wurtzite GaN with Li on 8.33% of the cation sites and Nb on 8.33% of the cation sites, stress-free, one quasi-random Ga40Li4Nb4N48 cell; PBEsol (remark: not checked against measurements); a-axis length: 3.222 Å; lattice parameter c: 5.176 Å
Ir1 P1 Sr1 (space group No. 198); r²SCAN; unit cell dimension a: 6.341 Å [lab value: a = 6.325 Å (powder diffraction)]
rs-AlN with 16.7 cation% Lu, zero pressure, one Al₄₀Lu₈N₄₈ SQS; LDA (remark: not checked against measurements); a-axis length: 4.158 Å
sphalerite-structure GaN:(Zn,Ti) with 25 at.% Zn and 25 at.% Ti relative to all cations, zero pressure, one Ga₂₄Zn₁₂Ti₁₂N₄₈ SQS; r2SCAN+rVV10 (remark: not checked against measurements); a-axis length: 4.535 Å
ZB GaN:Zn (Zn on 12.5% of cation sites, compensating V_N on 4.17% of N sites), zero pressure, one Ga₄₂Zn₆N₄₆ SQS; LDA (remark: not checked against measurements); a-axis length: 4.483 Å
Al2O3 (space group R-3c), corundum-type structure; RPBE; unit cell dimension a: 4.838 Å; c: 13.217 Å [lab value: a = 4.75, c = 12.99 Å (hexagonal, single crystal)]
L12 Zr₃Al; PBEsol; unit cell dimension a: 4.329 Å [lab value: a = 4.372 Å (Cu3Au type)]
C2 Co1 Lu1 (space group No. 38), a is the shortest and c the longest lattice vector; PBEsol; unit cell dimension a: 3.396 Å; b: 4.442 Å; c: 5.859 Å [lab value: a = 3.421, b = 4.488, c = 5.989 Å (295 K, powder X-ray diffraction, on the paper's own axes)]
wurtzite AlN with 16.7% Ga and 16.7% Gd on the cation sublattice, zero pressure, one Al₃₂Ga₈Gd₈N₄₈ SQS; PBEsol (remark: not checked against measurements); a-axis length: 3.245 Å; lattice parameter c: 5.140 Å
layered hexagonal (held flat) AlN with Si on 12.5% of the cation sites and compensating vacancies on 4.17% of the cation sites, stress-free, one quasi-random Al40Si6N48 cell; LDA (remark: not checked against measurements); a-axis length: 3.251 Å; lattice parameter c: 4.098 Å
layered hexagonal AlN doped with 8.33 cat% Y, held flat, zero pressure, one Al₄₄Y₄N₄₈ SQS; LDA (remark: not checked against measurements); a-axis length: 3.335 Å; lattice parameter c: 4.196 Å
Y-doped wurtzite GaN with Y on 16.7% of cation sites, (0001)-oriented film at -2% biaxial strain, single Ga₄₀Y₈N₄₈ special quasirandom structure; r2SCAN+rVV10 (remark: not checked against measurements); a-axis length: 3.219 Å; lattice parameter c: 5.331 Å